bromargyrite (AgBr), structure from r2SCAN relaxation by G₀W₀@r2SCAN, plus r2SCAN's shift by spin-orbit coupling → theoretical VBM–CBM gap 2.53 eV [expt.: band gap = 2.5 eV (powder, UV-vis diffuse reflectance)]
V3Au2 [I4/mmm] by DFT-r2SCAN → T_N 549 K, magnetic ordering temperature in the mean-field approximation 980 K, paramagnetic Curie temperature θ_p 182 K, spin-wave bandwidth 503 meV, maximum magnon velocity 67 km/s
tetragonal RhPd₁₂Pt₃ [P4/mmm] by r2SCAN with spin–orbit coupling → orbital moment per Rh atom (M ∥ c) 0.121 μ_B, Rh orbital moment for magnetization along the a axis 0.113 μ_B
trigonal V₄Pt₂CN [P3̄m1] by DFT-r2SCAN → second-order elastic constant C14 -1.3 GPa
tetragonal Cu₂HgS [I4̄2d] by DFT-r2SCAN → EFG tensor eigenvalue V_zz for Hg 3.39 ×10²¹ V/m², Hg quadrupolar asymmetry parameter η_Q 0.00
glassy Fe₀.₇₄B₀.₁₂C₀.₀₉Nb₀.₀₅ by DFT-r2SCAN (remark: a learned potential made the glass; the density missed its lab check) → mean coordination by solid-angle shells 11.825, mean bond length by solid-angle shells 2.499 Å
tetragonal Ba₈Bi₄H₂O [I4/mmm], holes by r2SCAN with spin–orbit coupling (remark: The undoped crystal's own electrons and holes change the coefficient by 10 μV/K or more up to 10¹⁸ per cm³ at 600 K and up to 10¹⁹ at 900 K, and the second set's often at heavier doping and lower temperature too. Those values hang on the gap, and on giving electrons and holes the same relaxation time. r2SCAN usually makes a gap too narrow) → largest ratio of power factor to scattering time at 300 K 2.6 ×10¹⁰ W/(m K² s), largest ratio of power factor to scattering time at 600 K 6.8 ×10¹⁰ W/(m K² s), largest ratio of power factor to scattering time at 900 K 11 ×10¹⁰ W/(m K² s)
SrCu(SeO3)2 [C2/c] by DFT-r2SCAN → square root of the per-axis mean-square displacement (MSD) of Sr at 0 K 0.043 Å, square root of the per-axis mean-square displacement (MSD) of Cu at 0 K 0.044 Å, square root of the per-axis mean-square displacement (MSD) of Se at 0 K 0.041 Å, square root of the per-axis mean-square displacement (MSD) of O at 0 K 0.064 Å